PET-MAD-S 1.6+D3(BJ) (machine-learned potential) gives LuSc5Ta2O14 [C2] (+1.2% biaxial strain in the (001) plane) an E$_{strain}$ of 2.875 meV atom⁻¹ and an average in-plane stress (σ$_{xx}$ + σ$_{yy}$)/2 (tensile > 0) of 3.232 GPa.
MACE-MPA-0 (machine-learned potential) gives WSi3O8 [C2] a bulk modulus K of 14 GPa.
r2SCAN predicts that BaSrRuTiO6 [P42/mmc] (remark: doubtful: it includes the strain energy of another functional's geometry) has an E − E(F-43m ordering) of 6.865 meV atom⁻¹.
TPSS gives Cu2CoSnTe4 [C2] a volume of 28.1 Å3/atom.
HSE06@PBE gives Ga$_{7}$AlN$_{8}$ [Cm] (-1% strain applied along the [010] axis) a calculated direct band gap of 3.204 eV.
PBEsol gives Zr$_{3}$GeO$_{8}$ [Amm2] (in the unit cell of Zr$_{3}$HfO$_{8}$) (remark: doubtful) a hole effective mass (harmonic mean over directions) of 2.529 mₑ.
LDA gives CTi$_{2}$O$_{6}$ [C2] (remark: doubtful: it includes the strain energy of another functional's geometry) a formation energy per atom of -2.62 eV per atom.
r2SCAN gives InAlO$_{3}$ [R3c] (+1.5% (0001) biaxial strain) (remark: doubtful) a hole effective mass (harmonic mean over directions) of 3.863 mₑ.
Tersoff (force field) predicts that wurtzite SiGe [P63mc] (-1% uniaxial strain along [1-100]) has an E$_{strain}$ of 0.970 meV atom⁻¹ and a σ (uniaxial, tension positive) of -1.462 GPa.
GFN1-xTB (tight binding) predicts that InGa$_{2}$As$_{3}$ [C222] has a volume of 24.4 Å3/atom.
When Ge2SSe (alloy, Pnma) at ambient pressure is measured, the band gap is 1.38 eV (polarised absorption and photoreflectance). rVV10 gives Ge2SSe [Pmn21] (at 4.5 GPa) a calculated band gap E$_{g}$ of 0.62 eV.
When VO2 (P42/mnm) is measured, a = 4.556, c = 2.86 Å (cell with a = b). When VO2 (tetragonal, P42/mnm) is measured, the density is 4.65 g/cm³ (theoretical density). PBE gives rutile VO2 [P42/mnm] (spins alternating (001) planes) a cell length a of 4.615 Å, a c lattice constant of 2.779 Å, a ρ of 4.653 g/cc and a nearest-neighbor distance averaged over all atoms of 1.912 Å.
PET-OMAD-S (machine-learned potential) gives PbSnHf2O6 [P4/mmm] (at 9 GPa) a volume of 13.2 Å3/atom.
vdW-DF-cx predicts that MgZnO$_{2}$ [Cm] has a formation energy per atom of -2.31 eV per atom.
PBE gives VAlN [P4/nmm] a volume of 11.4 Å3/atom.
r2SCAN predicts that VWSi4 [Cmmm] (+1% uniaxial strain along [100], other dimensions held) has a N(E) within ~0.2 eV of E$_{F}$ of 0.308 states/eV per atom, an E$_{strain}$ of 1.810 meV atom⁻¹ and a σ (uniaxial, tension positive) of 4.463 GPa.
In the lab, LaOI (P4/nmm) shows a volume of 26.12 Å³/atom (diffraction). PBE predicts that LaOI [P4/nmm] has a volume of 28.9 Å3/atom.
MACE-MPA-0 (machine-learned potential) predicts that ScGaGeO [R-3m] (remark: doubtful: it relaxed to a cell whose proportions differ from the given one's by over 8%; without LO-TO splitting) has a maximum zone-center phonon frequency (no LO-TO splitting) of 584 1/cm.
LDA gives NaLiTa$_{2}$S$_{6}$ [Cmmm] a calculated band gap E$_{g}$ of 0.00 eV.
PBEsol gives VMoN$_{2}$ [P6$_{3}$/mmc] (in the unit cell of MnMoN$_{2}$) a N(E) within ~0.2 eV of E$_{F}$ of 0.426 states/eV per atom.
PBEsol predicts that VPtSi [F-43m] (in the unit cell of VRuSi) has a softest optical mode frequency at q = 0 (negative if unstable) of 281.7 1/cm.
r2SCAN predicts that EuGe2-type CaSi$_{2}$ has a N(E) within ~0.2 eV of E$_{F}$ of 0.152 states/eV per atom and a mean Fermi velocity ⟨v$_{F}$⟩ of 6.493 10⁵ m/s.
Experimentally, NdB6 (Pm-3m) has an ordered moment of 1.74 μB (for Nd, roughly). r2SCAN predicts that NdB$_{6}$ [Pm-3m] has an electronic density of states at the Fermi level N(E$_{F}$) of 0.601 states/eV per atom, a spin polarization near the Fermi level of 87.45 % and a highest spin moment of any atom of 3.263 μ_B.
PBEsol gives Ni$_{3}$Au$_{3}$Sn$_{2}$ [Pm] a N(E) within ~0.2 eV of E$_{F}$ of 0.507 states/eV per atom.
LDA predicts that In$_{2}$SeS [P-1] has a hole effective mass (harmonic mean over directions) of 0.295 mₑ.
r2SCAN+SOC gives Au$_{3}$Pd$_{5}$Sn$_{8}$ [Pm] (remark: doubtful: it includes the strain energy of another functional's geometry) a formation energy per atom of -0.36 eV per atom.
PET-MAD-S 1.6 (machine-learned potential) predicts that HfZr3O8 [C2/m] (at 4 GPa) has a volume of 10.7 Å3/atom.
SevenNet-l3i5 (machine-learned potential) predicts that Au$_{5}$CuSn$_{6}$ [P-3m1] (+1.6% (0001) biaxial strain) has a volume of 23.4 Å3/atom.
PBEsol gives CdGeS$_{2}$ [I4/mcm] (in the unit cell of CdSnS$_{2}$) a nearest-neighbor distance averaged over all atoms of 2.528 Å and a mean distance between the germanium site and the 4 closest atoms of 2.313 Å.
In the lab, unstrained MgTe (β, wurtzite, P63mc) shows a band gap of 3.49 eV (direct). GW (G₀W₀@PBE) gives wurtzite MgTe (-4.5% biaxial strain parallel to (0001), zero out-of-plane strain) a calculated band gap E$_{g}$ of 4.00 eV.
mBJ predicts that Pb$_{2}$HfTiO$_{6}$ [Fm-3m] (+1% (001) biaxial strain) has a calculated direct band gap of 3.266 eV.
As measured, Al0.5Ga1.5O3 (alloy, monoclinic beta, C2/m) has a band gap of 5.15 eV (film, XPS energy loss onset). AM05 gives Ga$_{3}$AlO$_{6}$ [R3] (+2% (0001) biaxial strain) a calculated direct band gap of 2.792 eV.